DFT results

Q: What does r2SCAN+D3(BJ) give for La2CCl2 (P-3m1)?
A: The directional harmonic mean hole mass ⟨1/m_h*⟩⁻¹ is 2.167 m0, the G_H is 17.71 GPa, the aggregate Young's modulus Y (VRH) is 45.39 GPa, the elastic stiffness constant C11 is 95.05 GPa and the elastic stiffness constant C12 is 38.23 GPa.

Q: What does DFT-PBEsol give for TiCoSi (Pnma)?
A: The power reflection coefficient at 589 nm is 56.72 %, the RI at 589 nm is 3.616, the RI at 193 nm is 1.742 and the 193 nm extinction coefficient is 1.823.

Q: What does HSE06+D3(BJ) give for C6H22Br4N2Sn (P-1) (at 4 GPa)?
A: The calculated direct band gap is 5.420 eV and the directional harmonic mean hole mass ⟨1/m_h*⟩⁻¹ is 2.098 m0.

Q: What does r2SCAN+D3(BJ) give for C24H18N6 (P-1) (remark: doubtful: two programs disagree under rVV10)?
A: The a-axis length is 6.767 angstrom.
As measured, it has a = 6.899, b = 8.655, c = 9.67 Å (single crystal, 298 K, single-crystal X-ray diffraction, on the paper's own axes).

Q: What does SOGGA give for SrCd5P4 (P-3m1)?
A: The average DOS within approximately ±0.2 eV of the Fermi level is 0.091 states/eV per atom.

Task: estimate the DFT (r2SCAN) result for SrTaCl7 (P2_1/m).
Answer: directional harmonic mean hole mass ⟨1/m_h*⟩⁻¹ 1.834 m0

Q: What does HSE06+D3(BJ) give for Sn4TeS7 (P3m1) (-1.5% isotropic strain within the (0001) plane)?
A: The calculated direct band gap is 1.454 eV and the directional harmonic mean hole mass ⟨1/m_h*⟩⁻¹ is 0.489 m0.

Task: estimate the r2SCAN+D3(BJ) result for S (P4_12_12) (at 4 GPa).
Answer: H − H(P42/mnm) 13.91 meV per atom